Crystal & Symmetry & Case & Theory & Remark & Result & measured \\
\hline
Cd2SnMgO4 & P4mm & P = 2.5 GPa & DFT-PBE & - & relative volume variation -6.243 % & - \\
K2WCl6 & Fm-3m & (001) in-plane biaxial strain of +1% & DFT-PBE & - & density of states within about 0.2 eV of the Fermi energy 1.253 states/eV per atom; energy difference ΔE with respect to the unstrained lattice 0.230 meV per atom; mean in-plane stress (negative in compression) 0.171 GPa & - \\
beta-Si3N4 & P63/m & - & PET-OMAD-S+D3(BJ) (machine-learned potential) & - & cell volume per atom 10.4 A^3/atom & volume 10.39 Å³/atom (200 K, diffraction) \\
FeCo & Pm-3m & - & DFT-r2SCAN & - & density of states within about 0.2 eV of the Fermi energy 0.369 states/eV per atom; spin polarisation of the electronic states near the Fermi level -24.63 %; largest single-site spin moment (m_max) 3.044 μ_B & ordered moment 2.9 μB (for Fe, ordered alloy, neutron diffraction and magnetometer) \\
Ni5Co3Al8 & Pmmm & at the lattice parameters of Ru5Co3Al8 & DFT-PBEsol & - & mean nearest-neighbor separation 2.525 Å; average distance from the Ni site to the atoms in its nearest-neighbour shell 2.632 Å & - \\
ordered InP0.5As0.5 & P3m1 & - & DFT-PBEsol & - & lowest zone-centre optic mode frequency (negative when imaginary) 44.54 cm^-1 & - \\
orthorhombic FeB4 & - & - & DFT-r2SCAN & - & enthalpy of formation -0.09 eV atom⁻¹ & - \\
ZnPb3 & Fm-3m & - & DFT-r2SCAN & - & cell volume per atom 27.8 A^3/atom & - \\
ordered Ge0.5Si0.5O2 & Cmmm & - & PET-OMat-S+D3(BJ) (machine-learned potential) & - & cell volume per atom 8.7 A^3/atom & - \\
Sc2GaN3 & Immm & - & RPBE & - & hole effective mass mh* harmonically averaged over directions 0.434 m_0 & - \\
GeO2 & P6222 & P = 6 GPa & DFT (LDA) & doubtful & calculated Eg^dir 3.654 eV & GeO2 (rutile, P42/mnm) at ambient pressure: band gap 4.68 eV \\
TiS2 & P-3m1 & +2.4% biaxial strain in (0001), no Poisson relaxation & PBE+D3(BJ) & - & mean nearest-neighbor separation 2.428 Å; shortest S–neighbor distance in the first coordination shell 2.428 Å; distance from sulfur to the furthest atom in its first coordination sphere 2.428 Å & - \\